KB2NbO6 [R-3] by r2SCAN+D3(BJ) => computed band gap 3.20 eV
Bi1 Pt1 S1 [P2$_1$3] by hybrid DFT (HSE06) => computed band gap 0.00 eV
N2 Si1 Zn1 [I-42d], (110)-plane biaxial strain: +2% by GAM => computed band gap 3.39 eV
MnFe2Pt [R-3m], on the lattice of MnFe2Ni by rev-vdW-DF2 (remark: doubtful) => computed band gap 0.00 eV
KRbAuBr3Cl [Pm] by HISS => computed band gap 0.00 eV
HfZrTiTe6 [R3] by PBEsol+DMFT => computed band gap 0.00 eV
Ge1 O2 [C2/c] by DFT (r2SCAN) => computed band gap 3.94 eV [experiment: Ge1 O2 (rutile, P42/mnm): band gap = 4.6 eV (single crystal, spectroscopic ellipsometry)]
As3 Ga5 P1 Sb1 [R3m] by hybrid DFT (HSE06) => computed band gap 0.46 eV
rhombohedral LaAlO$_3$ by DFT (r2SCAN) => computed band gap 4.39 eV [experiment: band gap = 5.6 eV (single crystal, optical measurement)]
Br1 Cd1 Cl2 K1 [P4/mmm] by hybrid DFT (HSE06) => computed band gap 2.67 eV
Al3 Pt1 Ru2 [Cmmm], at a pressure of 3 GPa by MS-B86bl => computed band gap 0.00 eV
S4 Te2 Zr3 [P3m1], (0001)-plane biaxial strain: -3% by HSE06+D3(BJ) => computed band gap 0.00 eV